First-principles data

When MgTeO (space group R3) is calculated with MACE-MPA-0 (machine-learned potential), the polycrystalline shear modulus in the Voigt-Reuss-Hill approximation is 10.75 GPa, the Young's modulus E in the Hill approximation is 30.24 GPa, the second-order elastic constant C11 is 75.13 GPa, the second-order elastic constant C12 is 52.47 GPa, the second-order elastic constant C13 is 44.09 GPa and the second-order elastic constant C33 is 60.30 GPa.

When monoclinic Al₆PAs₅ (space group Cm) is calculated with PET-MAD-S 1.6 (machine-learned potential), the polycrystalline shear modulus in the Voigt-Reuss-Hill approximation is 41.09 GPa, the Young's modulus E in the Hill approximation is 103.0 GPa, the polycrystalline Poisson's ratio ν (Hill average) is 0.253, the Vickers hardness (empirical model) is 6.204 GPa, the isotropic aggregate VP is 5.972 km/s and the transverse elastic wave velocity in the polycrystal is 3.432 km/s.

We ran PET-OMat-S (machine-learned potential) on hexagonal Ta₂VN₃ (space group P6̄) and found that its polycrystalline shear modulus in the Voigt-Reuss-Hill approximation is 149.4 GPa, its Young's modulus E in the Hill approximation is 380.9 GPa, its second-order elastic constant C11 is 464.3 GPa, its second-order elastic constant C12 is 211.5 GPa, its second-order elastic constant C13 is 150.5 GPa and its second-order elastic constant C33 is 583.5 GPa.

When tetragonal Mn₆Ga₂CN (space group P4/mmm) is calculated with PET-OMat-S (machine-learned potential), the polycrystalline shear modulus in the Voigt-Reuss-Hill approximation is 76.51 GPa, the Young's modulus E in the Hill approximation is 197.4 GPa, the second-order elastic constant C11 is 295.6 GPa, the second-order elastic constant C12 is 83.44 GPa, the second-order elastic constant C13 is 86.82 GPa and the second-order elastic constant C33 is 305.3 GPa.

When trigonal ZrMoN₂ (space group P3̄m1) is calculated with PET-OMat-S (machine-learned potential), the polycrystalline shear modulus in the Voigt-Reuss-Hill approximation is 147.2 GPa, the Young's modulus E in the Hill approximation is 371.2 GPa, the second-order elastic constant C11 is 393.4 GPa, the second-order elastic constant C12 is 121.1 GPa, the second-order elastic constant C13 is 213.2 GPa and the second-order elastic constant C33 is 514.5 GPa.

When CdSiTe2 (space group P-6m2) is calculated with LDA, the polycrystalline shear modulus in the Voigt-Reuss-Hill approximation is 10.92 GPa, the Young's modulus E in the Hill approximation is 30.15 GPa, the second-order elastic constant C11 is 53.87 GPa, the second-order elastic constant C12 is 43.11 GPa, the second-order elastic constant C13 is 25.05 GPa and the second-order elastic constant C33 is 83.56 GPa.

When monoclinic Sc₄YAlN₆ (space group C2) is calculated with PET-OMAD-S (machine-learned potential), the polycrystalline shear modulus in the Voigt-Reuss-Hill approximation is 138.9 GPa and the Young's modulus E in the Hill approximation is 337.5 GPa.

We ran PET-OMat-S (machine-learned potential) on trigonal In₂AlN₃ (space group P3̄m1) and found that its polycrystalline shear modulus in the Voigt-Reuss-Hill approximation is 104.7 GPa, its Young's modulus E in the Hill approximation is 262.7 GPa, its second-order elastic constant C11 is 326.9 GPa, its second-order elastic constant C12 is 125.8 GPa, its second-order elastic constant C13 is 75.35 GPa and its second-order elastic constant C33 is 398.2 GPa.

When tetragonal SrCdO₂ (space group P4/mmm) is calculated with CHGNet 0.3.0 (machine-learned potential), the polycrystalline shear modulus in the Voigt-Reuss-Hill approximation is 27.63 GPa, the Young's modulus E in the Hill approximation is 75.26 GPa, the second-order elastic constant C11 is 195.4 GPa, the second-order elastic constant C12 is 134.5 GPa, the second-order elastic constant C13 is 31.08 GPa and the second-order elastic constant C33 is 112.8 GPa.

We ran PET-MAD-S 1.6 (machine-learned potential) on cubic ordered Ta₀.₈₇₅Nb₀.₁₂₅ (space group Im3̄m) and found that its polycrystalline shear modulus in the Voigt-Reuss-Hill approximation is 31.71 GPa, its Young's modulus E in the Hill approximation is 88.04 GPa, its second-order elastic constant C11 is 157.6 GPa, its second-order elastic constant C12 is 118.5 GPa, its second-order elastic constant C44 is 43.81 GPa and its polycrystalline Poisson's ratio ν (Hill average) is 0.388.

When monoclinic La₂LuAlO₆ (space group C2/m) is calculated with MACE-MPA-0+D3(BJ) (machine-learned potential), the polycrystalline shear modulus in the Voigt-Reuss-Hill approximation is 66.37 GPa, the Young's modulus E in the Hill approximation is 176.7 GPa, the polycrystalline Poisson's ratio ν (Hill average) is 0.331, the isotropic aggregate VP is 5.876 km/s, the transverse elastic wave velocity in the polycrystal is 2.952 km/s and the Debye temperature (elastic) is 424.1 K.

When tetragonal FeAu₂Ni (space group P4/mmm) is calculated with MACE-MPA-0 (machine-learned potential) (remark: not the ground state), the polycrystalline shear modulus in the Voigt-Reuss-Hill approximation is 50.14 GPa, the Young's modulus E in the Hill approximation is 135.8 GPa, the second-order elastic constant C11 is 206.8 GPa, the second-order elastic constant C12 is 119.8 GPa, the second-order elastic constant C13 is 138.4 GPa and the second-order elastic constant C33 is 189.6 GPa.

We ran rVV10 on monoclinic GeP and found that its polycrystalline shear modulus in the Voigt-Reuss-Hill approximation is 27.60 GPa and its Young's modulus E in the Hill approximation is 66.58 GPa.

We ran PET-OMat-S (machine-learned potential) on PdNi3GeSi3 (space group Pm) and found that its polycrystalline shear modulus in the Voigt-Reuss-Hill approximation is 56.48 GPa, its Young's modulus E in the Hill approximation is 150.4 GPa, its polycrystalline Poisson's ratio ν (Hill average) is 0.332, its isotropic aggregate VP is 5.707 km/s, its transverse elastic wave velocity in the polycrystal is 2.865 km/s and its Debye temperature (elastic) is 404.2 K.

As measured, Cu (Fm-3m) has a shear modulus of 44.1 GPa (polycrystal, 298 K, annealed), a Young's modulus of 120 GPa (293 K, soft), a C11 of 168.4 GPa (single crystal, 300 K), a C12 of 121.4 GPa (fcc), a C44 of 75.3 GPa (cubic, single crystal, 298 K, adiabatic) and a Poisson's ratio of 0.36 (298 K). When cubic Cu (space group Fm3̄m) is calculated with PBE (remark: doubtful), the polycrystalline shear modulus in the Voigt-Reuss-Hill approximation is 52.19 GPa, the Young's modulus E in the Hill approximation is 139.5 GPa, the second-order elastic constant C11 is 178.6 GPa, the second-order elastic constant C12 is 124.5 GPa, the second-order elastic constant C44 is 80.86 GPa and the polycrystalline Poisson's ratio ν (Hill average) is 0.337.

When tetragonal ordered Mg₀.₅Cd₀.₅Se (space group I4̄2d) is calculated with PBEsol, the polycrystalline shear modulus in the Voigt-Reuss-Hill approximation is 14.87 GPa, the Young's modulus E in the Hill approximation is 40.55 GPa, the second-order elastic constant C11 is 60.04 GPa, the second-order elastic constant C12 is 43.73 GPa and the second-order elastic constant C13 is 43.93 GPa.

Measurements on Rb2SnBr6 (Fm-3m) find a C11 of 19 GPa (Brillouin scattering / ultrasonics), a C12 of 10.4 GPa (Brillouin scattering / ultrasonics) and a C44 of 8.4 GPa (Brillouin scattering / ultrasonics). When cubic Rb₂SnBr₆ is calculated with PET-OMat-S+D3(BJ) (machine-learned potential), the polycrystalline shear modulus in the Voigt-Reuss-Hill approximation is 6.72 GPa, the Young's modulus E in the Hill approximation is 17.50 GPa, the second-order elastic constant C11 is 20.45 GPa, the second-order elastic constant C12 is 11.91 GPa, the second-order elastic constant C44 is 9.10 GPa and the polycrystalline Poisson's ratio ν (Hill average) is 0.302.

When Ta3PtSi4 (space group Pm) is calculated with MACE-MPA-0 (machine-learned potential) (remark: doubtful: it relaxed to a cell whose proportions differ from the given one's by over 8%), the polycrystalline shear modulus in the Voigt-Reuss-Hill approximation is 36.62 GPa and the Young's modulus E in the Hill approximation is 103.3 GPa.

We ran SevenNet-l3i5 (machine-learned potential) on cubic Hf₃NbN₄ (space group Pm3̄m) (at the lattice parameters of Ti₃NbN₄) and found that its polycrystalline shear modulus in the Voigt-Reuss-Hill approximation is 137.2 GPa, its Young's modulus E in the Hill approximation is 376.3 GPa, its second-order elastic constant C11 is 966.5 GPa, its second-order elastic constant C12 is 245.8 GPa, its second-order elastic constant C44 is 62.24 GPa and its polycrystalline Poisson's ratio ν (Hill average) is 0.371.

When trigonal GeSi₅ (space group P3m1) is calculated with PET-MAD-S 1.6 (machine-learned potential), the polycrystalline shear modulus in the Voigt-Reuss-Hill approximation is 53.30 GPa, the Young's modulus E in the Hill approximation is 132.1 GPa, the second-order elastic constant C11 is 163.9 GPa, the second-order elastic constant C12 is 50.16 GPa, the second-order elastic constant C13 is 40.14 GPa and the second-order elastic constant C33 is 172.6 GPa.

Experiment gives Ni (Fm-3m) a Young's modulus of 210 GPa (298 K). Experiment gives Ni (fcc, Fm-3m) a shear modulus of 78.5 GPa and a Poisson's ratio of 0.31. When cubic Ni (space group Fd3̄m) is calculated with PET-OMat-S (machine-learned potential), the polycrystalline shear modulus in the Voigt-Reuss-Hill approximation is 77.87 GPa, the Young's modulus E in the Hill approximation is 204.6 GPa, the second-order elastic constant C11 is 260.8 GPa, the second-order elastic constant C12 is 143.7 GPa, the second-order elastic constant C44 is 94.25 GPa and the polycrystalline Poisson's ratio ν (Hill average) is 0.313.

When monoclinic SbSeS (space group C2/m) is calculated with PET-OMat-S+D3(BJ) (machine-learned potential), the polycrystalline shear modulus in the Voigt-Reuss-Hill approximation is 19.14 GPa and the Young's modulus E in the Hill approximation is 48.86 GPa.

We ran SevenNet-0 (machine-learned potential) on cubic MnZn₄ (space group Im3̄m) (remark: not the ground state) and found that its polycrystalline shear modulus in the Voigt-Reuss-Hill approximation is 30.38 GPa, its Young's modulus E in the Hill approximation is 81.26 GPa, its largest normal-mode wavenumber at the simulation cell's Brillouin-zone center is 260.1 cm-1, its polycrystalline Poisson's ratio ν (Hill average) is 0.337, its isotropic aggregate VP is 4.516 km/s and its transverse elastic wave velocity in the polycrystal is 2.237 km/s.

We ran SevenNet-0 (machine-learned potential) on tetragonal Zn₄GeSiO₈ (space group I4̄) and found that its polycrystalline shear modulus in the Voigt-Reuss-Hill approximation is 39.16 GPa, its Young's modulus E in the Hill approximation is 106.1 GPa, its second-order elastic constant C11 is 150.1 GPa, its second-order elastic constant C12 is 103.7 GPa, its second-order elastic constant C13 is 106.3 GPa and its second-order elastic constant C33 is 163.2 GPa.

We ran MACE-MPA-0 (machine-learned potential) on tetragonal Ni₂AlSb (space group P4mm) and found that its polycrystalline shear modulus in the Voigt-Reuss-Hill approximation is 13.24 GPa, its Young's modulus E in the Hill approximation is 37.96 GPa, its second-order elastic constant C11 is 99.55 GPa, its second-order elastic constant C12 is 97.51 GPa, its second-order elastic constant C13 is 67.97 GPa and its second-order elastic constant C33 is 207.5 GPa.

We ran SevenNet-l3i5 (machine-learned potential) on SnGeSb2Te5 (space group P1) (P1 order with 56% unlike pairs) and found that its polycrystalline shear modulus in the Voigt-Reuss-Hill approximation is 11.26 GPa, its Young's modulus E in the Hill approximation is 28.72 GPa, its largest normal-mode wavenumber at the simulation cell's Brillouin-zone center is 152.8 cm-1 and its E − E(Cm ordering) is 0.175 meV/atom.

As measured, ZrC (Fm-3m) has a shear modulus of 172 GPa (single crystal, 298 K) and a Young's modulus of 402 GPa (nanoindentation). When ZrC (space group P63/mmc) is calculated with PET-MAD-S 1.6 (machine-learned potential), the polycrystalline shear modulus in the Voigt-Reuss-Hill approximation is 107.2 GPa, the Young's modulus E in the Hill approximation is 271.8 GPa and the ΔE relative to the B1 phase is 201.6 meV/atom.

When tetragonal Ag₂InGaTe₄ (space group I4̄) is calculated with r2SCAN, the polycrystalline shear modulus in the Voigt-Reuss-Hill approximation is 15.78 GPa, the Young's modulus E in the Hill approximation is 42.27 GPa, the second-order elastic constant C11 is 57.38 GPa, the second-order elastic constant C12 is 36.55 GPa and the second-order elastic constant C13 is 37.62 GPa.

We ran SevenNet-l3i5 (machine-learned potential) on rhombohedral ordered In₀.₈Al₀.₂N (space group R3̄m) and found that its polycrystalline shear modulus in the Voigt-Reuss-Hill approximation is 83.54 GPa, its Young's modulus E in the Hill approximation is 217.3 GPa, its second-order elastic constant C11 is 292.4 GPa, its second-order elastic constant C12 is 135.8 GPa, its second-order elastic constant C13 is 110.2 GPa and its second-order elastic constant C33 is 335.8 GPa.

When orthorhombic ZrTeO₄F₂ (space group Pmmm) is calculated with PET-OMAD-S (machine-learned potential), the polycrystalline shear modulus in the Voigt-Reuss-Hill approximation is 60.19 GPa and the Young's modulus E in the Hill approximation is 153.6 GPa.

We ran PET-OMat-S (machine-learned potential) on trigonal Al₂GaNAs₂ (space group P3m1) and found that its polycrystalline shear modulus in the Voigt-Reuss-Hill approximation is 32.37 GPa, its Young's modulus E in the Hill approximation is 84.96 GPa, its second-order elastic constant C11 is 108.8 GPa, its second-order elastic constant C12 is 57.85 GPa, its second-order elastic constant C13 is 45.12 GPa and its second-order elastic constant C33 is 172.7 GPa.

In the lab, ZrO2 (monoclinic, P21/c) shows a shear modulus of 96 GPa (polycrystal, 298 K). In the lab, ZrO2 (phase not stated) shows a Young's modulus of 200 GPa (structural ceramic), a Poisson's ratio of 0.31 (ceramic, sintered) and a longitudinal speed of sound of 7020 m/s (ceramic, sample density 5.70 g/cm3). We ran RPBE on anatase-type ZrO2 (space group I41/amd) and found that its polycrystalline shear modulus in the Voigt-Reuss-Hill approximation is 40.21 GPa, its Young's modulus E in the Hill approximation is 111.5 GPa, its relative energy (rutile phase = 0) is -53.09 meV/atom, its polycrystalline Poisson's ratio ν (Hill average) is 0.386 and its isotropic aggregate VP is 6.875 km/s.